Simulation summary

| formula | space group | system | functional | remark | result | experimental value |
|---|---|---|---|---|---|---|
| trigonal Ga2AlN3 | P3m1, no. 156 | P = 12 GPa | HSE06@PBE | - | theoretical band gap 3.90 eV | Ga2AlN3 (alloy, P63mc): band gap = 4.09 eV (film, photoluminescence peak) |
| orthorhombic NbW3Mo2 | Amm2, no. 38 | +0.75% uniaxial strain parallel to [010] | r2SCAN | - | volume 16.2 Å³/atom | - |
| orthorhombic Sr2Zr2TeSe5 | Amm2, no. 38 | - | PBE | doubtful | density of states within about 0.2 eV of the Fermi level 0.207 states/eV per atom | - |
| Ba4HfZr3O12 | Im-3m | +1% biaxial strain in the (001) plane | HSE06@PBE | - | theoretical band gap 5.07 eV | - |
| LiNbO3-type MgTiO3 | R3c | - | HSEsol | - | theoretical smallest direct gap 5.198 eV | MgTiO3 (geikielite, R-3): band gap = 3.7 eV |
| monoclinic Ag2CoCrO4 | C2/m, no. 12 | - | r2SCAN | - | largest spin moment on one atom 2.860 μB | - |
| tetragonal Sr2TiSnO6 | P4/mmm, no. 123 | - | rigid-ion Morse (force field) | - | lowest optical phonon at the zone centre (negative if imaginary) 27.05 cm⁻¹ | - |
| MnP-type FeAs | Pnma | +2.4% biaxial strain in the (010) plane | PBE | - | volume 13.9 Å³/atom | unstrained FeAs (Pnma): volume = 13.81 Å³/atom (diffraction) |
| hexagonal NaLiS2 | P63/mmc, no. 194 | -0.8% uniaxial strain parallel to [1-100] | PBE0@PBE | - | theoretical band gap 2.67 eV | - |
| Li2NiO2 | Immm | - | r2SCAN | - | theoretical band gap 1.21 eV | - |
| tetragonal BaO2 | I4/mmm | +2% uniaxial strain along [100] | HSE06 | - | theoretical band gap 3.69 eV | - |
| hexagonal SbB3N4 | P-6m2, no. 187 | at the lattice parameters of AlB3N4 | r²SCAN+rVV10 | doubtful | density of states within about 0.2 eV of the Fermi level 0.122 states/eV per atom | - |
| In4AlSb2As3 | C2 | - | PET-MAD-S 1.6 (machine-learned potential) | - | volume 29.7 Å³/atom | - |
| tetragonal Bi2CoNiO6 | P4mm, no. 99 | - | SevenNet-0 (machine-learned potential) | - | volume 12.6 Å³/atom | - |
| trigonal MgPb2SSe2 | P-3m1, no. 164 | - | r2SCAN | without LO-TO splitting | top optical phonon 260 cm-1 | - |
| tetragonal Ba3SnTi2O9 | P4/mmm, no. 123 | P = 16 GPa | PBE0 | - | theoretical band gap 4.06 eV | - |
| beta-silicon nitride | - | - | PBEsol | - | lowest optical phonon at the zone centre (negative if imaginary) 174.1 cm⁻¹; mean electronic relative permittivity 4.317 | electronic permittivity = 4 |
| rhombohedral Ti8C5 | R-3m, no. 166 | -2.4% biaxial strain parallel to (0001) | PBE | - | density of states within about 0.4 eV of the Fermi level 0.508 states/eV per atom; energy relative to the unstrained cell 21.33 meV/atom; mean in-plane stress, positive in tension -10.82 GPa | - |
| tetragonal Y2Ga3N5 | I4/mmm, no. 139 | - | PBEsol | without LO-TO splitting | top optical phonon 780 cm-1 | - |
| monoclinic Si5Ge2Sn3 | Cm, no. 8 | +2% biaxial strain parallel to (001) | PBEsol | - | longest distance from Sn to its first shell of neighbours 2.819 Å; strain normal to the (001) plane -1.569 % | - |
| monoclinic Fe2BSb | P21, no. 4 | under biaxial strain of +2.25% in the (001) plane, other dimensions fixed | PBE | - | net moment 0.93 μB/atom | - |
| Co2PtSi6 | P-3m1 | on the lattice of Co2NiSi6 | PBE | - | density of states within about 0.2 eV of the Fermi level 0.218 states/eV per atom | - |
| rhombohedral Y3Sc3InN7 | R3m, no. 160 | +1.5% biaxial strain parallel to (0001) | PBEsol | - | strain normal to the (0001) plane -0.786 % | - |
| orthorhombic Be2ZnH6 | C222, no. 21 | - | PBEsol | - | volume 9.7 Å³/atom | - |